Calculated properties

As measured, PdH (Fm-3m) has a volume of 8.52 Å³/atom (diffraction).
Task: estimate the r²SCAN+D3 result for rock salt palladium hydride.
Answer: volume 8.5 Å³/atom

Experimentally, Mg2Sn (Fm-3m) has a volume of 25.73 Å³/atom (diffraction).
Q: What does r2SCAN give for antifluorite magnesium stannide?
A: The volume is 25.6 Å³/atom.

Measurements on CsAu (Pm-3m) find a volume of 38.60 Å³/atom (293 K, diffraction).
Q: What does PBE0 give for CsCl-type CsAu in Pm-3m?
A: The volume is 41.8 Å³/atom.

Experiment gives CoCl2 (R-3m) a volume of 21.09 Å³/atom (diffraction).
Q: What does AM05 give for CdCl2-type CoCl2 in R-3m (remark: it relaxed far from the starting structure)?
A: The volume is 32.1 Å³/atom.

Experimentally, BaLa2ZnO5 (I4/mcm) has a volume of 15.37 Å³/atom (diffraction).
Task: estimate the HSE06+D3 result for BaLa2ZnO5 in I4/mcm, No. 140.
Answer: volume 14.8 Å³/atom

Measurements on ZrN (Fm-3m) find a volume of 11.99 Å³/atom (diffraction).
Task: estimate the PET-OMATPES (a learned potential that was trained on r²SCAN), at its own relaxed structure and not DFT's result for rock salt zirconium nitride in Fm-3m, No. 225.
Answer: volume 12.1 Å³/atom

When Li2Te (Fm-3m) is measured, the volume is 22.93 Å³/atom (diffraction).
Task: estimate the r²SCAN+D4 result for antifluorite Li2Te in Fm-3m.
Answer: volume 22.7 Å³/atom

Measurements on CsSbS2 (P21/c) find a volume of 32.64 Å³/atom (diffraction).
Q: What does MS2 give for CsSbS2 in P21/c, No. 14?
A: The volume is 33.3 Å³/atom.

When Sb2O3 (Fd-3m) is measured, the volume is 17.10 Å³/atom (diffraction).
Task: estimate the SCAN result for cubic antimony trioxide.
Answer: volume 17.8 Å³/atom

When Ce3Al (P63/mmc) is measured, the volume is 29.27 Å³/atom (diffraction).
Task: estimate the revTPSS result for Ce3Al in P63/mmc.
Answer: volume 24.7 Å³/atom

Task: estimate the r²SCAN0 result for Zr5Ge3 in P63/mcm.
Answer: volume 19.6 Å³/atom

Measurements on ZnS (F-43m) find a volume of 20.51 Å³/atom (diffraction).
Q: What does revTPSS give for sphalerite (zinc sulfide)?
A: The volume is 19.8 Å³/atom.

Experiment gives SrF2 (Fm-3m) a volume of 15.54 Å³/atom (diffraction).
Task: estimate the PET-OMat (a learned potential that was trained on PBE), at its own relaxed structure and not DFT's result for cubic strontium fluoride.
Answer: volume 16.8 Å³/atom

Q: What does PBE+D3 give for AgVO2(IO3)2 in Pccn?
A: The volume is 14.0 Å³/atom.

When LuCd4O(BO3)3 (Cm) is measured, the volume is 11.77 Å³/atom (293 K, diffraction).
Q: What does PBE0 give for LuCd4O(BO3)3 in Cm, No. 8?
A: The volume is 11.8 Å³/atom.

Measurements on AgCl (Fm-3m) find a volume of 21.33 Å³/atom (diffraction).
Task: estimate the MS2 result for rock salt silver chloride.
Answer: volume 21.2 Å³/atom

Q: What does HSE06 give for Eu in Im-3m?
A: The volume is 49.7 Å³/atom.

Q: What does optB88-vdW give for HfAg in P4/nmm?
A: The volume is 19.4 Å³/atom.

In the lab, Pb4Ga4GeS12 (P-421c) shows a volume of 23.43 Å³/atom (293 K, diffraction).
Task: estimate the SCAN result for Pb4Ga4GeS12 in P-421c, No. 114.
Answer: volume 24.0 Å³/atom

Experimentally, InNbO4 (P2/c) has a volume of 11.96 Å³/atom (diffraction).
Q: What does PBE0 give for wolframite-type indium niobate?
A: The volume is 12.0 Å³/atom.

Experimentally, CrF2 (P21/c) has a volume of 12.96 Å³/atom (diffraction).
Q: What does optB86b-vdW give for chromium(II) fluoride in P21/c, No. 14?
A: The volume is 13.2 Å³/atom.

When Ag2SO4 (Fddd) is measured, the volume is 13.40 Å³/atom (diffraction).
Task: estimate the PBEsol result for thenardite-type silver sulfate.
Answer: volume 13.6 Å³/atom

Q: What does RPBE give for NbMn2 in P63/mmc?
A: The volume is 13.6 Å³/atom.

In experiments on SrCO3 (Pnma), the volume is 12.95 Å³/atom (diffraction).
Q: What does AM05 give for strontianite (SrCO3) in Pnma?
A: The volume is 13.0 Å³/atom.